Computed values

According to r²SCAN, magnesium niobium oxide (Mg₃Nb₆O₁₁) (P3̄m1) has a thermal expansion at 300 K (a) of 4.7 ppm/K, a thermal expansion at 300 K (b) of 4.7 ppm/K and a thermal expansion at 300 K (c) of 6.4 ppm/K. At the r²SCAN+U level, calcium molybdenum oxide (CaMoO₃) (P2₁/c) shows a thermal expansion at 300 K (a) of 8.6 ppm/K, a thermal expansion at 300 K (b) of 14.7 ppm/K and a thermal expansion at 300 K (c) of -0.4 ppm/K. In the lab, CaMoO3 (perovskite, Pnma) shows a linear thermal expansion coefficient of 11 10⁻⁶/K (300 to 1273 K, oxygen-deficient, in air, N2 or H2). At the r²SCAN level, lithium tantalum oxide (Li₃TaO₄) (P2/c) shows a thermal expansion at 300 K (a) of 13.1 ppm/K, a thermal expansion at 300 K (b) of 13.5 ppm/K and a thermal expansion at 300 K (c) of 31.0 ppm/K. At the r²SCAN level, 2H-ScCuO₂ shows a thermal expansion at 300 K (a) of 6.2 ppm/K, a thermal expansion at 300 K (b) of 6.2 ppm/K and a thermal expansion at 300 K (c) of -0.7 ppm/K. According to r²SCAN, Gd2MoO6 (C2/c) has a thermal expansion at 300 K (a) of 11.5 ppm/K, a thermal expansion at 300 K (b) of 10.6 ppm/K and a thermal expansion at 300 K (c) of 10.0 ppm/K. According to r²SCAN, hexagonal CrSi₂ has a thermal expansion at 300 K (a) of 8.0 ppm/K, a thermal expansion at 300 K (b) of 8.0 ppm/K and a thermal expansion at 300 K (c) of 6.5 ppm/K. Experiment gives it a linear thermal expansion coefficient of 14.58 10⁻⁶/K (in the basal plane, 295 to 800 K, powder X-ray diffraction) and a linear thermal expansion coefficient of 7.51 10⁻⁶/K (along c, 295 to 800 K, powder X-ray diffraction). According to r²SCAN, barium aluminum germanide (BaAlGe) (P6̄m2) has a thermal expansion at 300 K (a) of 6.2 ppm/K, a thermal expansion at 300 K (b) of 6.2 ppm/K and a thermal expansion at 300 K (c) of 45.0 ppm/K. At the r²SCAN level, zirconium iron phosphide (ZrFeP) (Pnma) shows a thermal expansion at 300 K (a) of 7.6 ppm/K, a thermal expansion at 300 K (b) of 14.5 ppm/K and a thermal expansion at 300 K (c) of 3.3 ppm/K. At the r²SCAN level, Hf5Al2C3 (R-3m) shows a thermal expansion at 300 K (a) of 6.4 ppm/K, a thermal expansion at 300 K (b) of 6.4 ppm/K and a thermal expansion at 300 K (c) of 7.4 ppm/K. According to r²SCAN, orthorhombic Cu₂BaS₂ has a thermal expansion at 300 K (a) of 16.7 ppm/K, a thermal expansion at 300 K (b) of 26.0 ppm/K and a thermal expansion at 300 K (c) of 25.0 ppm/K. According to r²SCAN, ordered Hg₀.₂₅Zn₀.₇₅O (Pmn2₁) has a thermal expansion at 300 K (a) of 4.0 ppm/K, a thermal expansion at 300 K (b) of 3.0 ppm/K and a thermal expansion at 300 K (c) of 3.6 ppm/K. According to r²SCAN, 6H-ZnS has a thermal expansion at 300 K (a) of 7.2 ppm/K, a thermal expansion at 300 K (b) of 7.2 ppm/K and a thermal expansion at 300 K (c) of 7.0 ppm/K. Experiment gives ZnS (hexagonal, P63mc) a linear thermal expansion coefficient of 6.5 10⁻⁶/K (in the basal plane). Experiment gives ZnS (α (hexagonal), P63mc) a linear thermal expansion coefficient of 4.59 10⁻⁶/K (single crystal, along c).